First-principles data

| formula | symmetry | system | experimental value | theory | remark | volume [Å³ per atom] |
|---|---|---|---|---|---|---|
| Bi2Se2S | R3m | - | - | rev-vdW-DF2 | - | 28.0 |
| C10H6O6 | C2/c | - | volume = 10.47 Å³/atom (296 K, diffraction) | r²SCAN+D4 | - | 9.8 |
| lanthanum titanium aluminum oxide (La3TiAl2O9) | P-3m1 | +1.5% isotropic strain within the (11-20) plane | - | MACE-MPA-0 (machine-learned potential) | - | 11.7 |
| Ba2I3Br | P-3m1 | - | - | r²SCAN | - | 40.2 |
| Ga7P2Bi2Sb3 | R3m | 2 GPa | - | r²SCAN | - | 26.2 |
| Ga2AlN2P | P63mc | - | - | r²SCAN+rVV10 | - | 13.9 |
| Ag3NO3Se | R3c | - | - | PET-MAD-S 1.6 (machine-learned potential) | - | 14.9 |
| Hg2SeTe | P3m1 | - | - | r²SCAN | - | 32.7 |
| C20H16Br4FeS8Se8 | P-1 | -2.4% isotropic strain within the (010) plane | - | r²SCAN+D3(BJ) | - | 15.4 |
| MoZrSi2C4 | P3m1 | P3m1 site ordering, fraction of unlike pairs = 40% | - | PET-MAD-S 1.6 (machine-learned potential) | - | 12.5 |
| calcium magnesium titanium oxide (CaMgTi4O10) | Amm2 | - | - | PET-OMat-S+D3(BJ) (machine-learned potential) | - | 14.0 |
| CsRbBrI | P4/mmm | -2% uniaxial strain along [100] | - | PET-OMAD-S (machine-learned potential) | - | 48.3 |
| Pb8AgCuAu2Ni4 | C2/m | 1 GPa | - | GGA-PBEsol | - | 20.5 |
| HfTiAg10 intermetallic | I4/mmm | uniaxial strain ε = +0.5% along [001] | - | GGA-PBEsol | - | 16.9 |
| lead magnesium tin sulfide (Pb2MgSnS4) | Pmm2 | - | - | GGA-PBEsol | - | 23.3 |
| HfTiF6 | Fm-3m | - | - | r²SCAN | - | 17.0 |
| epsilon-Ag3Sn | Pmmn | -2% biaxial strain in the (100) plane | unstrained Ag3Sn (Pmmn): volume = 18.49 Å³/atom (diffraction) | HSE06 | - | 18.7 |
| Au4CuGa | Cmmm | - | - | r²SCAN | - | 16.1 |
| LaPdCuZn intermetallic | R3m | - | - | GGA-PBEsol | - | 19.4 |
| zinc mercury telluride (Zn2HgTe3) | P1 | - | - | GGA-PBEsol | - | 26.8 |
| Mn7Pt intermetallic | P4/mmm | - | - | GGA-PBEsol | not the ground state; doubtful | 11.4 |
| InScCS | P2/m | uniaxial strain ε = +0.5% along [001] | - | GGA-PBEsol | - | 15.7 |
| Y2Pt4InGa intermetallic | P-3m1 | - | - | GGA-PBEsol | - | 19.0 |
| InAlTe2 | I-42d | - | - | LDA | - | 30.4 |
| magnesium mercury zinc selenide (Mg3HgZn4Se8) | P3m1 | -2% isotropic strain within the (0001) plane | - | BEEF-vdW | - | 25.5 |
| chromium gallium arsenide (CrGa2As2) | Ibam | - | - | GGA-PBEsol | - | 17.0 |
| niobium sulfide (NbS2) | Pa-3 | - | - | HSE06+D3(BJ) | - | 17.9 |
| Zn4HgS2Te3 | R3m | +0.5% isotropic strain within the (0001) plane | - | r²SCAN | - | 26.2 |
| Lu2Co3NiSi4 | Ibam | Ibam order with 50% unlike pairs | - | GGA-PBEsol | - | 13.8 |
| Sn4GeSi3 | P3m1 | - | - | GGA-PBEsol | - | 27.0 |
| Au2NiSn | P4/mmm | - | - | optB86b-vdW | - | 16.9 |
| SnSiGeO6 | P1 | +1.6% biaxial strain in the (010) plane | - | GGA-PBEsol | - | 14.6 |